First-principles data

HfNb$_{2}$Ru$_{3}$N$_{6}$ (space group P312)
functional: r2SCAN-L
calculated bandgap energy: 0.00 eV

Li$_{2}$PbGeS$_{4}$ (space group I-42m), +1.2% uniaxial strain along [001]
functional: PBEsol
strain energy E$_{s}$: 0.323 meV/atom
longitudinal stress in uniaxial tension (+) or compression (−): 0.413 GPa

LuSF (space group P4/nmm)
functional: PBE0+SOC
maximum zone-centre phonon frequency ω$_{max}$ of the modelled cell: 386.4 1/cm

CuBiSe$_{2}$ (space group R3m)
functional: r²SCAN
remark: without LO-TO splitting
highest-frequency Γ mode without LO–TO splitting: 201 1/cm

PbMg$_{3}$SeTe$_{3}$ (space group Pmm2)
functional: LDA
average electron effective mass: 0.43 m_0

Ca$_{2}$PdZn$_{3}$ (space group R-3m)
functional: PBEsol
C$_{33}$: 120.7 GPa
C$_{44}$: 34.00 GPa
unscreened plasma energy averaged over polarisation directions: 5.935 eV
ab-plane unscreened plasma frequency: 6.117 eV
c-axis Drude plasma frequency: 5.553 eV
(ρλ)_avg over directions: 9.717 10⁻¹⁶ Ω m²

HfTiSe2Te2 (space group P3m1), +2% biaxial strain in the (0001) plane, other dimensions held
functional: LDA
density of states within about 0.2 eV of the Fermi energy: 0.360 states/eV per atom
strain energy E$_{s}$: 7.026 meV/atom
mean biaxial stress (tension positive): 2.265 GPa

CrCuTe$_{4}$ (space group P2/m), +3% biaxial strain in the (100) plane
functional: HSEsol
V/N: 26.7 Å^3/atom

Sc$_{2}$Au$_{2}$ZnCu (space group I4/mmm)
functional: r²SCAN
density of states within about 0.4 eV of the Fermi energy: 0.282 states/eV per atom

TaWSi2 (space group Pm), on the lattice of TaWAl2
functional: HSE06
calculated bandgap energy: 0.00 eV

Ni$_{2}$In$_{3}$ (space group P-3m1)
functional: PBEsol
V/N: 17.3 Å^3/atom
measured: volume 17.65 Å³/atom (diffraction)

V$_{2}$Te (space group P4/nmm)
functional: vdW-DF3-opt2
remark: without LO-TO splitting
highest-frequency Γ mode without LO–TO splitting: 304 1/cm